Calculated properties

CaFeO<sub>6</sub>SrTa (space group F-43m, #216) | MACE-MPA-0 (machine-learned potential) | lowest optical phonon at the zone centre (negative if imaginary) -188.5 cm⁻¹
Nb<sub>3</sub>S<sub>4</sub>Se<sub>4</sub>Ta (space group P3m1, #156) | GFN1-xTB (tight binding) | volume 16.9 Å³ per atom
AlInSb<sub>2</sub> (space group P-4m2, #115) | PBEsol | energy relative to the Cm structure -98.95 meV/atom
aurous chloride (space group P6<sub>3</sub>mc, #186) | PBE (remark: doubtful: it relaxed to a cell whose proportions differ from the given one's by over 8%) | volume 24.6 Å³ per atom
GeMoSiZr (space group Pmmm, #47) | rev-vdW-DF2 | density of states within about 0.2 eV of the Fermi level 0.575 states/eV per atom | mean Fermi velocity 5.281 10⁵ m/s
FeNiO<sub>2</sub> (space group P4/mmm, #123), (001) in-plane biaxial strain of -0.75% | PBE | volume 9.7 Å³ per atom
t-tellurium, (0001) in-plane biaxial strain of -0.75% | PBE+D3(BJ) (remark: without LO-TO splitting) | top optical phonon 127 cm⁻¹ [lab value: unstrained Te (hexagonal (trigonal) tellurium, P3121): highest zone-centre phonon = 141.1 cm⁻¹ (Raman)]
F<sub>5</sub>NiTl<sub>2</sub> (space group Cmcm, #63) | PBE+U | energy of formation -2.05 eV per atom
WMoGe2Si2 (space group Amm2) | PBE | lattice constant a 4.641 Å | lattice constant b 4.648 Å | lattice constant c 8.075 Å | density 9.175 g/cm³ | mean distance to the nearest neighbour 2.647 Å
C<sub>2</sub>GePb<sub>3</sub> (space group P3m1, #156) | rev-vdW-DF2 | density 8.663 g/cm³ | mean distance to the nearest neighbour 2.399 Å | lattice constant a 3.710 Å | lattice constant c 23.10 Å | mean distance from the Pb site to its first shell of neighbours 2.301 Å
Cd<sub>6</sub>S<sub>7</sub>Zn (space group Cm, #8), +3.38% [100]/[010] shear strain | GLLB-SC | calculated smallest direct gap 2.385 eV
Sr2PbZrO6 (space group P4/mmm) | PBEsol (remark: doubtful) | hole mass (harmonic mean over directions) 0.567 m_e
Co3PtPdNi (space group Pmm2) | revPBE | net moment 1.16 μB per atom
TiO2-II (space group Pbcn), -2% biaxial strain in the (100) plane | PET-MAD-S 1.6 (machine-learned potential) | energy relative to the unstrained cell 7.775 meV/atom | mean in-plane stress, positive in tension -6.123 GPa
FeMnNi<sub>3</sub>Pd<sub>3</sub> (space group P-4m2, #115) | PET-OMat-S (machine-learned potential) | energy of formation -0.10 eV per atom
RbHgF3 (space group Pm-3m), +3% biaxial strain in the (001) plane | PBE (remark: doubtful) | energy relative to the unstrained cell 8.149 meV/atom
CuNi<sub>2</sub>O<sub>6</sub>Te (space group R3, #146) | PBE | volume 10.8 Å³ per atom
AsIn<sub>3</sub>PSb (space group Cm, #8) | SevenNet-0 (machine-learned potential) | shear modulus (Hill average) 14.91 GPa | Young's modulus (Hill average) 39.99 GPa | Poisson's ratio (Hill average) 0.341 | Vickers hardness (empirical estimate) 2.252 GPa | longitudinal speed of sound in a polycrystal 3.456 km/s | transverse speed of sound in a polycrystal 1.697 km/s
Ag<sub>3</sub>Co<sub>3</sub>Sn<sub>2</sub> (space group R3m, #160), non-spin-polarized | PBE | density of states within about 0.4 eV of the Fermi level 1.017 states/eV per atom | energy relative to the ferromagnetic start 59.86 meV per Co atom
Bi<sub>3</sub>SbTe<sub>6</sub> (space group Pm, #6) | GFN1-xTB (tight binding) | volume 30.3 Å³ per atom
IO<sub>4</sub>Tl (space group F-43m, #216) | r2SCAN (remark: doubtful) | hole mass (harmonic mean over directions) 2.435 m_e
lead metaantimonate (space group P-31m, #162), (10-10) in-plane biaxial strain of +2.4% | rev-vdW-DF2 | volume 16.0 Å³ per atom [lab value: unstrained PbSb2O6 (P-31m): volume = 14.54 Å³/atom (diffraction)]
GeO<sub>3</sub>Sn (space group Amm2, #38) | HSE03 | calculated band gap 1.82 eV
AlAu<sub>2</sub>BiO<sub>4</sub> (space group P-3m1, #164) | MACE-MPA-0 (machine-learned potential) | volume 14.6 Å³ per atom